Simulation summary

1. iron telluride (Fe₂Te₃) (No. 148): GGA-PBEsol spin polarisation near the Fermi level -16.06 %, max. atomic spin moment m_s 2.074 μ_B, MAE per atom (> 0 for easy axis) 0.028 meV per atom, K_MCA (> 0 for an easy axis) 0.229 MJ/m³, orbital magnetic moment μ_L of the most magnetic species 0.072 μ_B
2. NbSTe (No. 8): r²SCAN calculated E_gap 0.00 eV
3. CsMg₂PRbSb (No. 164): r²SCAN hole effective mass (harmonic mean over directions) 0.338 m₀
4. scandium hafnium nickel silicide (ScHfNi₄Si₂) (No. 38): LDA (remark: doubtful: it includes the strain energy of another functional's geometry) E_f -0.79 eV atom⁻¹
5. cubic AlN (No. 216): LDA average volume per atom 10.2 A^3/atom [experiment: AlN (P63mc): volume 10.43 Å³/atom (diffraction)]
6. Al₄B₃P₇ (No. 44), at the lattice parameters of Al₄B₃As₇: SCAN hole effective mass (harmonic mean over directions) 0.298 m₀
7. cesium copper telluride (Cs₂CuTe₂) (No. 12): HSE06 N(E) within ~0.2 eV of E_F 0.296 states/eV per atom
8. cubic CuF₆Zr: r²SCAN net spin moment 0.12 μ_B/atom
9. Ni5PbGe (P4/mmm), on the lattice of Pt5PbGe: r²SCAN calculated E_gap 0.00 eV
10. yttrium scandium indium nitride (Y₂ScInN₄) (No. 47): GGA-PBEsol conduction-band effective mass 0.21 m₀
11. CsMg2Zn2As3 (Pmmm): HSE06 (remark: doubtful: it includes the strain energy of another functional's geometry) E_f -0.61 eV atom⁻¹
12. Ag₅Li₃ intermetallic (No. 123), at 3 GPa: r²SCAN N(E) within ~0.2 eV of E_F 0.321 states/eV per atom
13. calcium silver germanide (CaAg₆Ge₂) (No. 123), biaxial ε_∥ = -1%, (001) plane: GGA-PBEsol calculated E_gap 0.00 eV
14. copper niobium oxide (CuNbO₃) (No. 14), biaxial ε_∥ = +2%, (001) plane: r²SCAN calculated E_gap 0.95 eV [experiment: unstrained CuNbO3 (phase not stated): band gap 2.0 eV (approximate)]
15. TaV₃Pd₄ intermetallic (No. 25): PET-OMat-S (machine-learned potential) lowest ω_opt(Γ) (< 0 if imaginary) 70.23 cm⁻¹
16. NbCu2 (I4/mmm), on the lattice of MoCu2: HSE06 Debye temperature from elastic constants 316.1 K
17. LaIr2GeSi (I4mm): GGA-PBEsol (remark: without LO-TO splitting) highest phonon wavenumber at q = 0 (without LO–TO splitting) 379 cm⁻¹
18. gallium bismuth selenide (Ga₂Bi₂Se₅) (No. 164): HSEsol N(E) within ~0.2 eV of E_F 0.110 states/eV per atom
19. VAu₄ intermetallic (No. 12), biaxial ε_∥ = -1.6%, (001) plane: HSE06 average volume per atom 17.0 A^3/atom
20. LaNbP2 (R-3m), on the lattice of LaHfP2: PET-MAD-S 1.6 (machine-learned potential) C44 74.84 GPa, Hill-averaged Poisson ratio 0.220, longitudinal acoustic velocity (polycrystalline average) 5.338 km/s, S-wave velocity of the polycrystalline material 3.197 km/s, Debye temperature from elastic constants 375.9 K
21. CuNpOP (No. 129): GGA-PBEsol average volume per atom 13.9 A^3/atom [experiment: volume 14.57 Å³/atom (100 K, diffraction)]
22. GeNbO₄ (No. 65), biaxial ε_∥ = +1%, (001) plane: GGA-PBEsol average volume per atom 10.7 A^3/atom
23. C₅H₇I₂N₅ (No. 62): rVV10 calculated minimum direct band gap 1.666 eV
24. RhCo₅Ni₄ intermetallic (No. 156): MS-PBEl N(E) within ~0.2 eV of E_F 0.775 states/eV per atom, spin polarisation near the Fermi level -56.87 %, max. atomic spin moment m_s 1.953 μ_B